We ran vdW-DF-cx on In2AlAs3 in P-3m1, #164 and found that its cell volume per atom is 22.0 Å^3/atom.
When Na2CoSnO4 in C2/m, #12 ((001) plane strained biaxially by +2%, remaining dimensions unchanged) is calculated with r2SCAN meta-GGA, the mean nearest-neighbour (NN) spacing is 2.173 Å, the shortest center-to-vertex distance in the Co coordination polyhedron is 2.147 Å and the d_max from Co to its first coordination shell is 2.207 Å.
When a 2D slab of WMo2S6 (+0.8% in-plane biaxial strain) is calculated with GFN1-xTB (tight binding), the energy relative to the unstrained structure is 1.425 meV per atom and the average in-plane stress σ_2D (+ tensile, − compressive) is 0.912 N/m.
We ran HSEsol on grattarolaite (Fe3PO7) ((0001) plane strained biaxially by -2.25%, remaining dimensions unchanged) (remark: not the ground state) and found that its computed energy gap is 3.12 eV.
We ran GGA-PBE on AgCuS in Cmcm, #63 ((010) plane strained biaxially by -3.6%, remaining dimensions unchanged) and found that its mean nearest-neighbour (NN) spacing is 2.310 Å, its shortest center-to-vertex distance in the Ag coordination polyhedron is 2.446 Å and its d_max from Ag to its first coordination shell is 2.446 Å.
We ran rev-vdW-DF2 on TaMoSe2Te2 in P-6m2 and found that its formation energy is -0.43 eV/atom.
When ordered Sn0.5Si0.5O2 in F-43m, #216 is calculated with GGA-PBEsol (remark: doubtful), the harmonic mean of the directional hole effective masses is 2.526 m₀.
When CoNiGeSi in Pm (-1.6% uniaxial strain along [100]) is calculated with MACE-MPA-0 (machine-learned potential), the cell volume per atom is 12.5 Å^3/atom.
When Fe2Pt2Co3 in I4/mmm, #139 is calculated with GGA-PBE, the cell volume per atom is 12.7 Å^3/atom.
We ran GGA-PBE on MgCr4O8 in F-43m, #216 ((001) plane strained biaxially by -1%) and found that its magnetic moment is 0.77 μB/atom.
We ran GGA-PBE on CaMg4Sc in P-6m2 and found that its cell volume per atom is 25.7 Å^3/atom.
When orthorhombic LaTiO3 ((001) plane strained biaxially by +0.75%) is calculated with PET-OMat-S (machine-learned potential), the cell volume per atom is 12.7 Å^3/atom. When unstrained LaTiO3 (Pnma) is measured, the volume is 12.52 Å³/atom (diffraction).
We ran WC on TlGeI3 in Cmcm and found that its formation energy is -0.69 eV/atom.
When a 2D slab of ordered W0.75Mo0.25S1.75Te0.25 (+1.2% in-plane biaxial strain) is calculated with r2SCAN meta-GGA, the harmonic mean of the directional hole effective masses is 1.988 m₀, the energy relative to the unstrained structure is 4.336 meV per atom and the average in-plane stress σ_2D (+ tensile, − compressive) is 1.984 N/m.
We ran GGA-PBE on RuCoIr2Si8 in P2/m (-3% uniaxial strain along [010]) and found that its d_max from Ru to its first coordination shell is 2.514 Å and its average lateral strain is 1.262 %.
When fluorite-type CoSi2 is calculated with GGA-PBEsol, the density of states within about 0.2 eV of the Fermi energy is 0.337 states/eV per atom and the average v_F is 7.628 10⁵ m/s.
We ran HSE03 on Co2TaO4 in Imma, #74 and found that its computed energy gap is 0.00 eV.
We ran PET-OMat-S (machine-learned potential) on GaSb3As4 in R3m, #160 (remark: without LO-TO splitting) and found that its highest-frequency Γ mode without LO–TO splitting is 266 cm^-1.
We ran PBE+D3 on a 2D slab of As2Se3 and found that its computed smallest direct gap is 1.836 eV.
When PtNiTe2 in R3m, #160 ((0001) plane strained biaxially by +0.75%) is calculated with PBE+D3(BJ), the density of states within about 0.2 eV of the Fermi energy is 0.522 states/eV per atom, the average v_F is 6.975 10⁵ m/s, the energy relative to the unstrained structure is 1.159 meV per atom and the mean in-plane stress σ_∥ (positive = tensile) is 1.194 GPa.
We ran SCAN on NbZrSi2O8 in I-4m2, #119 and found that its density of states within about 0.4 eV of the Fermi energy is 0.218 states/eV per atom.
When Mn4SnN4 in P-43m is calculated with GGA-PBE (remark: doubtful), the density of states within about 0.2 eV of the Fermi energy is 0.494 states/eV per atom, the spin polarisation of the electronic states near the Fermi level is 66.53 % and the highest spin magnetic moment among all atomic sites is 2.843 Bohr magnetons.
We ran r2SCAN meta-GGA on K3LiO2 in Pn-3m (at 16 GPa) and found that its cell volume per atom is 15.0 Å^3/atom.
When ScInAlN3 in P3m1, #156 ((10-10) plane strained biaxially by -2.25%) is calculated with MACE-MPA-0 (machine-learned potential), the cell volume per atom is 10.7 Å^3/atom.